Compound & Symmetry & Case & Method & Mean electron effective mass [m_e] & measured \\
\hline
SnSiO$_{4}$ & I$\bar{4}$ & -3.6% uniaxial strain along [001] & GGA-PBEsol & 0.60 & - \\
strontium sulphide (SrS) & Fm$\bar{3}$m & on the lattice of CaS & GGA-PBE & 0.35 & - \\
BeZnS2 & P3m1 & +1% uniaxial strain along [0001] & GGA-PBEsol & 0.47 & - \\
rock-salt CaO & Fm-3m & - & GGA-PBEsol & 0.55 & CaO (phase not stated): electron mass = 0.68 m_e (700 to 800 K, polaron, Hall mobility) \\
indium(III) phosphide (InP) & - & +1% biaxial strain in the (111) plane & LDA & 0.03 & unstrained InP (cubic, F-43m): electron mass = 0.08 m_e \\
MgZnSe$_{2}$ & P3m1 & - & SCAN & 0.16 & - \\
BGaP$_{2}$ & P$\bar{4}$m2 & - & mBJ & 0.28 & - \\
InGaP$_{2}$ & P3m1 & on the lattice of InAlP2 & LDA & 0.08 & InGaP2 (alloy, F-43m): electron mass = 0.092 m_e (film, optically detected cyclotron resonance) \\
cubic trilithium antimonide & - & - & rSCAN & 0.35 & - \\
chalcopyrite silver aluminium telluride & - & - & GGA-PBEsol & 0.10 & - \\
ScInN$_{2}$ & P$\bar{4}$m2 & +1% biaxial strain in the (001) plane, other dimensions held & GGA-PBEsol & 0.26 & - \\
half-Heusler YNiSb & - & - & LDA & 0.74 & - \\